[MS-B86bl] Ca2TaPt4Si3 [P-4m2]: mean density of states in a window of roughly ±0.2 eV centred on EF = 0.651 states/eV per atom
[rev-vdW-DF2] Pd2WSe6 [C2/m, No. 12]: mean density of states in a window of roughly ±0.2 eV centred on EF = 0.665 states/eV per atom
[GGA-PBEsol] AgRh8 [I4/mmm, No. 139], lattice parameters set to Pt8Ag values: mean density of states in a window of roughly ±0.2 eV centred on EF = 1.609 states/eV per atom
[AM05] Ni2PtCo6 [P-3m1, No. 164]: mean density of states in a window of roughly ±0.2 eV centred on EF = 0.929 states/eV per atom, DOS spin polarization near EF = -66.57 %, max. atomic spin moment ms = 1.700 Bohr magnetons
[SCAN] BiSc2Y2S3 [Cmmm, No. 65]: mean density of states in a window of roughly ±0.2 eV centred on EF = 0.416 states/eV per atom
[r²SCAN] epsilon-Fe3Ge: mean density of states in a window of roughly ±0.2 eV centred on EF = 0.529 states/eV per atom, DOS spin polarization near EF = -24.73 %, max. atomic spin moment ms = 2.633 Bohr magnetons [experiment: ordered moment = 2 μB (hexagonal kagome, Mn3Sn type, for Fe)]
[rev-vdW-DF2] ReW2S4Se2 [Cm, No. 8], pressure: 2 GPa: mean density of states in a window of roughly ±0.2 eV centred on EF = 0.438 states/eV per atom
[rev-vdW-DF2+SOC] TaVGe [I4/mmm, No. 139]: mean density of states in a window of roughly ±0.2 eV centred on EF = 0.866 states/eV per atom
[HSE06] TiNi3 [Pmmn]: mean density of states in a window of roughly ±0.2 eV centred on EF = 0.299 states/eV per atom, Hill shear modulus = 81.70 GPa, VRH Young's modulus = 216.7 GPa, Poisson's ratio from the Hill-averaged bulk and shear moduli = 0.326, polycrystalline longitudinal sound velocity = 6.234 km s⁻¹, vt (polycrystal) = 3.167 km s⁻¹
[LAK] In2PdF5 [P4/mmm, No. 123]: mean density of states in a window of roughly ±0.2 eV centred on EF = 0.069 states/eV per atom
[BEEF-vdW] Cu3Cr [Pm-3m, No. 221] (remark: not the ground state): mean density of states in a window of roughly ±0.2 eV centred on EF = 0.451 states/eV per atom, average vF = 5.358 10⁵ m/s, DOS spin polarization near EF = -15.93 %, max. atomic spin moment ms = 3.606 Bohr magnetons
[GGA-PBEsol] Pt2Cu3Ti5 [P3m1, No. 156]: mean density of states in a window of roughly ±0.2 eV centred on EF = 0.912 states/eV per atom
[LDA] Cr2V5Hf [I4/mmm, No. 139]: mean density of states in a window of roughly ±0.2 eV centred on EF = 1.531 states/eV per atom
[vdW-DF-cx] AuTi4AsC2 [P-6m2, No. 187], lattice parameters set to Ti4AuAsN2 values: mean density of states in a window of roughly ±0.2 eV centred on EF = 0.711 states/eV per atom
[r²SCAN] PbCu2Zr [P6_3/mmc, No. 194], lattice parameters set to ZrCu2Sn values: mean density of states in a window of roughly ±0.2 eV centred on EF = 0.216 states/eV per atom
[HSE06] A15 triniobium aluminide [Pm-3n, No. 223], -1% strain applied along the [001] axis: mean density of states in a window of roughly ±0.2 eV centred on EF = 1.083 states/eV per atom, E_strain = -1.873 meV/atom, σ_uniaxial (tensile > 0) = 0.500 GPa
[WC] Co2Mn [Fd-3m, No. 227]: mean density of states in a window of roughly ±0.2 eV centred on EF = 1.136 states/eV per atom, DOS spin polarization near EF = -52.12 %, max. atomic spin moment ms = 3.274 Bohr magnetons
[HSE06] Ga5AgRu4 [P4/mmm, No. 123]: mean density of states in a window of roughly ±0.2 eV centred on EF = 0.323 states/eV per atom
[HISS] Al4Ni2CuMn [P4/mmm, No. 123]: mean density of states in a window of roughly ±0.2 eV centred on EF = 0.252 states/eV per atom, DOS spin polarization near EF = -19.70 %, max. atomic spin moment ms = 3.715 Bohr magnetons
[r²SCAN] RuPtGeSi [Pm, No. 6]: mean density of states in a window of roughly ±0.2 eV centred on EF = 0.102 states/eV per atom
[r²SCAN] LiTiPb2O6 [I4/m]: mean density of states in a window of roughly ±0.2 eV centred on EF = 0.301 states/eV per atom
[HSE06] Fe2Ir4Pt3 [C2/m] (remark: not the ground state): mean density of states in a window of roughly ±0.2 eV centred on EF = 0.554 states/eV per atom, DOS spin polarization near EF = -9.12 %, max. atomic spin moment ms = 3.609 Bohr magnetons
[LDA] Ca2IrAlO6 [C2/m] (remark: doubtful: the cells may be in different spin or electronic states, so their differences needn't come from the stated change): mean density of states in a window of roughly ±0.2 eV centred on EF = 0.633 states/eV per atom
[GGA-PBEsol] Al3Y2Si2 [C2/m, No. 12]: mean density of states in a window of roughly ±0.2 eV centred on EF = 0.297 states/eV per atom
[GGA-PBEsol] Cu3Ag5 [Amm2, No. 38], -1.6% strain applied along the [010] axis: mean density of states in a window of roughly ±0.2 eV centred on EF = 0.266 states/eV per atom, σ_uniaxial (tensile > 0) = -1.653 GPa
[r²SCAN] PbHg4S3Se2 [I4mm]: mean density of states in a window of roughly ±0.2 eV centred on EF = 0.277 states/eV per atom
[BEEF-vdW] Sn4InAu [I-4m2, No. 119], lattice parameters set to AuAgSn4 values: mean density of states in a window of roughly ±0.2 eV centred on EF = 0.555 states/eV per atom
[GGA-PBEsol] TiCr2 [Fd-3m], at 8 GPa: mean density of states in a window of roughly ±0.2 eV centred on EF = 0.531 states/eV per atom
[r²SCAN] Co7Pt [P-6m2, No. 187]: mean density of states in a window of roughly ±0.2 eV centred on EF = 0.739 states/eV per atom, DOS spin polarization near EF = -65.00 %, max. atomic spin moment ms = 1.882 Bohr magnetons
[GGA-PBEsol] Ce2O2S [P-3m1] (remark: doubtful): mean density of states in a window of roughly ±0.2 eV centred on EF = 2.468 states/eV per atom
[WC+SOC] Mg4IrPtAl2 [P-6m2]: mean density of states in a window of roughly ±0.2 eV centred on EF = 0.429 states/eV per atom
[GGA-PBEsol] Al3Y2 [Cmcm, No. 63], lattice parameters set to Y2Ga3 values: mean density of states in a window of roughly ±0.2 eV centred on EF = 0.751 states/eV per atom, Hill shear modulus = 36.67 GPa, VRH Young's modulus = 94.92 GPa, Poisson's ratio from the Hill-averaged bulk and shear moduli = 0.294, polycrystalline longitudinal sound velocity = 5.604 km s⁻¹, vt (polycrystal) = 3.026 km s⁻¹